Computed values

| Compound | Symmetry | Case | Theory | Result | lab value |
|---|---|---|---|---|---|
| tetragonal lanthanum copper oxyselenide | No. 129 | (110)-plane biaxial strain: +2% | GW (G0W0 from PBEsol) | theoretical minimum direct band gap 2.081 eV | unstrained LaCuOSe (P4/nmm): band gap 2.8 eV (powder, diffuse reflectance absorption edge) |
| CdRuPSb | R3m | - | GGA-PBE | density of states within about 0.2 eV of the Fermi energy 0.528 states/eV per atom; average band velocity magnitude at E_F 6.302 10⁵ m/s | - |